Simulation summary

compound, symmetry, case, functional, result, experiment
Ir₂PtNiSi₄, Amm2, -, GGA-PBEsol, lattice constant a 3.567 Å; lattice constant b 5.892 Å; lattice constant c 10.00 Å; density 11.86 g/cm³; mean distance to the nearest neighbour 2.392 Å; shortest distance from Ir to its first shell of neighbours 2.439 Å, -
La₂FeAlO₆, P4/mmm, at 3 gigapascals, GGA-PBEsol, lattice constant a 3.762 Å; lattice constant c 7.583 Å; density 7.067 g/cm³; mean distance to the nearest neighbour 2.034 Å; mean distance from the Fe site to its 6 nearest neighbours 1.894 Å, -
YReOs₂Si₂, Cmmm, at 1.5 gigapascals, GGA-PBE, lattice constant a 5.557 Å; lattice constant b 9.231 Å; lattice constant c 3.836 Å; density 12.01 g/cm³; mean distance to the nearest neighbour 2.568 Å; shortest distance from Os to its first shell of neighbours 2.473 Å, -
ordered W₀.₇₅Mo₀.₂₅S₂, P6̄m2, "(0001) biaxial strain, ε = -1.5%", PBE+D3(BJ), lattice constant a 3.104 Å; lattice constant c 24.34 Å; density 7.387 g/cm³; mean distance to the nearest neighbour 2.396 Å; shortest distance from W to its first shell of neighbours 2.398 Å; longest distance from W to its first shell of neighbours 2.398 Å, -
Pt₂NiGe₂, Amm2, -0.5% strain applied along the [100] axis, GGA-PBE, lattice constant a 7.464 Å; lattice constant b 3.487 Å; lattice constant c 11.96 Å; density 12.68 g/cm³; mean distance to the nearest neighbour 2.503 Å; shortest distance from Ge to its first shell of neighbours 2.453 Å, -
2H-SnS2, P-3m1, -, PBE+D3(BJ), lattice constant a 3.667 Å; lattice constant c 5.797 Å; density 4.497 g/cm³; mean distance to the nearest neighbour 2.582 Å, "a = 3.65, c = 5.88 Å (hexagonal), density 4.5 g/cm³ (berndtite, synthetic)"
ScInN2, C2/m, +2.4% uniaxial strain along [001], GGA-PBE, lattice constant a 10.76 Å; lattice constant b 3.249 Å; lattice constant c 5.775 Å; density 6.252 g/cm³; mean distance to the nearest neighbour 2.277 Å; shortest distance from Sc to its first shell of neighbours 2.245 Å, -
Li2AuGa, F-43m, at 5 GPa, r²SCAN, lattice constant a 6.046 Å; density 8.433 g/cm³; mean distance to the nearest neighbour 2.618 Å; shortest distance from Ga to its first shell of neighbours 2.618 Å; longest distance from Ga to its first shell of neighbours 2.618 Å; change in volume -6.005 %, Li2AuGa (F-43m) at ambient pressure: a = 6.188 Å (diffraction)
LiInCl₄, R3̄m, at 6 gigapascals, GGA-PBEsol, lattice constant a 4.882 Å; lattice constant c 16.71 Å; density 3.807 g/cm³; mean distance to the nearest neighbour 2.341 Å; shortest distance from Cl to its first shell of neighbours 2.319 Å; longest distance from Cl to its first shell of neighbours 2.364 Å, -
HfZr₂N₃, C2/m, -, r²SCAN, lattice constant a 14.07 Å; lattice constant b 3.220 Å; lattice constant c 6.463 Å; density 9.385 g/cm³; mean distance to the nearest neighbour 2.252 Å; β of the conventional cell 103.2 °, -
1T-SnSSe, -, "(0001) biaxial strain, ε = -0.5%", PBE+D3(BJ), lattice constant a 3.736 Å; lattice constant c 5.934 Å; density 5.319 g/cm³; mean distance to the nearest neighbour 2.638 Å; shortest distance from Sn to its first shell of neighbours 2.610 Å; longest distance from Sn to its first shell of neighbours 2.695 Å, -
WTiMo₂Te₈, Pmm2, -, rev-vdW-DF2, lattice constant a 3.568 Å; lattice constant b 13.82 Å; lattice constant c 6.217 Å; density 7.825 g/cm³; mean distance to the nearest neighbour 2.738 Å; shortest distance from Ti to its first shell of neighbours 2.745 Å, -
CoNi3Si8, Cmmm, +3% biaxial strain in the (001) plane, GGA-PBE, lattice constant a 7.892 Å; lattice constant b 11.12 Å; lattice constant c 3.737 Å; density 4.653 g/cm³; mean distance to the nearest neighbour 2.351 Å; shortest distance from Co to its first shell of neighbours 2.329 Å, -
ZrN, P63/mmc, +1% uniaxial strain along [0001], r²SCAN, lattice constant a 3.181 Å; lattice constant c 5.543 Å; density 7.194 g/cm³; mean distance to the nearest neighbour 2.301 Å; shortest distance from N to its first shell of neighbours 2.301 Å; longest distance from N to its first shell of neighbours 2.301 Å, "unstrained ZrN (fcc, Fm-3m): density 7.09 g/cm³"
Co3Sn2S2, R-3m, +0.5% biaxial strain in the (0001) plane, GGA-PBE, lattice constant a 5.415 Å; lattice constant c 13.13 Å; density 7.148 g/cm³; mean distance to the nearest neighbour 2.318 Å; shortest distance from Sn to its first shell of neighbours 2.689 Å; longest distance from Sn to its first shell of neighbours 2.877 Å, "unstrained Co3Sn2S2 (R-3m): a = 5.37, c = 13.193 Å (295 K, powder neutron diffraction); unstrained Co3Sn2S2 (rhombohedral, R-3m): density 7.23 g/cm³ (calculated from lattice parameters)"
Ga2NP, P3m1, -1.5% biaxial strain in the (0001) plane, GGA-PBE, lattice constant a 3.499 Å; lattice constant c 5.939 Å; density 4.864 g/cm³; mean distance to the nearest neighbour 2.078 Å; shortest distance from Ga to its first shell of neighbours 1.977 Å; longest distance from Ga to its first shell of neighbours 2.379 Å, -
Sn5S2Se2Te, Imm2, +1.5% biaxial strain in the (010) plane, GGA-PBEsol, lattice constant a 4.253 Å; lattice constant b 5.951 Å; lattice constant c 21.31 Å; density 5.810 g/cm³; mean distance to the nearest neighbour 2.883 Å; shortest distance from Sn to its first shell of neighbours 2.810 Å, -
YbScSi₂, Amm2, -, GGA-PBE, lattice constant a 3.747 Å; lattice constant b 4.214 Å; lattice constant c 10.39 Å; density 5.552 g/cm³; mean distance to the nearest neighbour 2.655 Å; shortest distance from Si to its first shell of neighbours 2.426 Å, -
ordered Sn₀.₅Si₀.₂₅Ge₀.₂₅O₂, Immm, "(001) biaxial strain, ε = -1.5%", GGA-PBEsol, lattice constant a 5.929 Å; lattice constant b 6.271 Å; lattice constant c 6.517 Å; density 6.388 g/cm³; mean distance to the nearest neighbour 1.840 Å; shortest distance from O to its first shell of neighbours 1.778 Å, -
cubic silicon nitride, -, -, r²SCAN, lattice constant a 7.731 Å; density 4.033 g/cm³; mean distance to the nearest neighbour 1.803 Å; shortest distance from Si to its first shell of neighbours 1.773 Å; longest distance from Si to its first shell of neighbours 1.877 Å, "a = 7.734 Å (γ (cubic spinel), synchrotron radiation), density 4.03 g/cm³ (γ, spinel)"
Ru₂PtNiGe₄, Pm, -, GGA-PBE, lattice constant a 5.703 Å; lattice constant b 3.257 Å; lattice constant c 6.509 Å; density 10.25 g/cm³; mean distance to the nearest neighbour 2.451 Å; β of the conventional cell 90.28 °, -
HfMoN2, P-6m2, -2% uniaxial strain along [1-100], GGA-PBE, lattice constant a 2.918 Å; lattice constant c 5.844 Å; density 11.51 g/cm³; mean distance to the nearest neighbour 2.192 Å; shortest distance from N to its first shell of neighbours 2.156 Å; longest distance from N to its first shell of neighbours 2.318 Å, -
Ca2Cr2Rh3C4, Fmmm, -, GGA-PBE, lattice constant a 5.292 Å; lattice constant b 9.868 Å; lattice constant c 10.59 Å, -
ordered PbZr₀.₅Ti₀.₅O₃, I4/m, -, GGA-PBEsol, lattice constant a 5.655 Å; lattice constant c 8.119 Å; density 8.309 g/cm³; mean distance to the nearest neighbour 2.111 Å; shortest distance from Zr to its first shell of neighbours 2.088 Å; longest distance from Zr to its first shell of neighbours 2.090 Å, -
CuSbPCl, P3m1, -, PBE+D3(BJ), lattice constant a 3.723 Å; lattice constant c 6.801 Å; density 5.121 g/cm³; mean distance to the nearest neighbour 2.545 Å, -
ordered Mg₀.₅Zn₀.₅O, R3m, -, GGA-PBEsol, lattice constant a 3.231 Å; lattice constant c 31.52 Å; density 4.253 g/cm³; mean distance to the nearest neighbour 1.972 Å, -
TiHf2TaSi4, Pmmm, -, GGA-PBEsol, lattice constant a 3.708 Å; lattice constant b 4.548 Å; lattice constant c 7.544 Å; density 9.114 g/cm³; mean distance to the nearest neighbour 2.617 Å, -
LiAgMnF6, P-3, -, PBE+U, lattice constant a 5.623 Å; lattice constant c 8.676 Å, -
ordered W₀.₅Mo₀.₅O₂, Cm, -, PBE+D3(BJ), lattice constant a 10.09 Å; lattice constant b 2.824 Å; lattice constant c 4.892 Å; density 8.296 g/cm³; mean distance to the nearest neighbour 2.035 Å; β of the conventional cell 99.32 °, -
HfTi₅C₃N₃, Cm, "(100) biaxial strain, ε = +3.6%", r²SCAN, lattice constant a 13.22 Å; lattice constant b 3.175 Å; lattice constant c 6.364 Å; density 6.349 g/cm³; mean distance to the nearest neighbour 2.110 Å; shortest distance from N to its first shell of neighbours 2.077 Å, -
Li₈HfO₆, R3̄, at 12 gigapascals, GGA-PBEsol, lattice constant a 5.264 Å; lattice constant c 14.90 Å; density 4.597 g/cm³; mean distance to the nearest neighbour 1.859 Å; shortest distance from Li to its first shell of neighbours 1.803 Å; longest distance from Li to its first shell of neighbours 2.517 Å, -
ordered Mg₀.₂Zn₀.₈S₀.₆Se₀.₄, R3m, -, GGA-PBE, lattice constant a 3.967 Å; lattice constant c 48.66 Å; density 4.055 g/cm³; mean distance to the nearest neighbour 2.405 Å; shortest distance from S to its first shell of neighbours 2.354 Å; longest distance from S to its first shell of neighbours 2.471 Å, -